When Si<sub>5</sub>C<sub>5</sub>H<sub>2</sub> (space group P3m1, no. 156) (gap: HSE06, wavelength: 589, thickness: 500) is calculated with r2SCAN with independent particles and HSE06's gap, the spread in the absorption edge across light polarizations is 0.18 eV, the linear absorption coefficient at a wavelength of 589 nm is 0.00 per μm, the photovoltaic efficiency limit for an absorber thickness of 500 nm is 0.0 %, the high-frequency dielectric constant ε<sub>∞</sub> in the independent-particle approximation is 5.36 and the V<sub>d</sub> is 33.3.
When Y<sub>23</sub>AgAl<sub>8</sub>O<sub>48</sub> (space group P1, no. 1) (gap: HSE06, wavelength: 589, thickness: 500) is calculated with r2SCAN with independent particles and HSE06's gap, the spread in the absorption edge across light polarizations is 0.33 eV, the linear absorption coefficient at a wavelength of 589 nm is 0.00 per μm, the photovoltaic efficiency limit for an absorber thickness of 500 nm is 17.2 % and the high-frequency dielectric constant ε<sub>∞</sub> in the independent-particle approximation is 3.70.
Experiment gives AlP (F-43m) an electronic permittivity of 7.54. When aluminum monophosphide (space group Pbca, no. 61) (gap: HSE06, wavelength: 589, thickness: 500) is calculated with r2SCAN with independent particles and HSE06's gap, the spread in the absorption edge across light polarizations is 0.20 eV, the linear absorption coefficient at a wavelength of 589 nm is 0.00 per μm, the photovoltaic efficiency limit for an absorber thickness of 500 nm is 1.5 %, the high-frequency dielectric constant ε<sub>∞</sub> in the independent-particle approximation is 7.22 and the V<sub>d</sub> is 12.6.
When KTaMoO<sub>6</sub> (space group Cc, no. 9) (gap: HSE06, wavelength: 589, thickness: 500) is calculated with r2SCAN with independent particles and HSE06's gap, the spread in the absorption edge across light polarizations is 0.04 eV, the linear absorption coefficient at a wavelength of 589 nm is 0.00 per μm, the photovoltaic efficiency limit for an absorber thickness of 500 nm is 0.0 %, the high-frequency dielectric constant ε<sub>∞</sub> in the independent-particle approximation is 3.94 and the V<sub>d</sub> is 20.6.
When MgZn<sub>3</sub>TeS<sub>3</sub> (space group P3m1, no. 156) (gap: HSE06, wavelength: 589, thickness: 500) is calculated with r2SCAN+rVV10 with independent particles and HSE06's gap, the spread in the absorption edge across light polarizations is 0.42 eV, the linear absorption coefficient at a wavelength of 589 nm is 0.31 per μm, the photovoltaic efficiency limit for an absorber thickness of 500 nm is 8.5 % and the high-frequency dielectric constant ε<sub>∞</sub> in the independent-particle approximation is 5.56.
When ScVO<sub>3</sub> (space group Pnma, no. 62) (gap: HSE06, wavelength: 589, thickness: 500) is calculated with r2SCAN with independent particles and HSE06's gap, the spread in the absorption edge across light polarizations is 0.09 eV, the linear absorption coefficient at a wavelength of 589 nm is 0.00 per μm, the photovoltaic efficiency limit for an absorber thickness of 500 nm is 8.0 % and the high-frequency dielectric constant ε<sub>∞</sub> in the independent-particle approximation is 6.03.
When Mg<sub>11</sub>As<sub>4</sub>Se<sub>5</sub> (space group I-4m2, no. 119) (gap: HSE06, wavelength: 589, thickness: 500) is calculated with r2SCAN with independent particles and HSE06's gap, the spread in the absorption edge across light polarizations is 0.35 eV, the linear absorption coefficient at a wavelength of 589 nm is 0.00 per μm, the photovoltaic efficiency limit for an absorber thickness of 500 nm is 11.6 % and the high-frequency dielectric constant ε<sub>∞</sub> in the independent-particle approximation is 5.64.
We ran r2SCAN with independent particles and HSE06's gap on Li11CuZr4Nb4Te8O48 (space group P1) (gap: HSE06, wavelength: 589, thickness: 500) and found that its spread in the absorption edge across light polarizations is 0.29 eV, its linear absorption coefficient at a wavelength of 589 nm is 0.44 per μm, its photovoltaic efficiency limit for an absorber thickness of 500 nm is 15.9 % and its high-frequency dielectric constant ε<sub>∞</sub> in the independent-particle approximation is 4.15.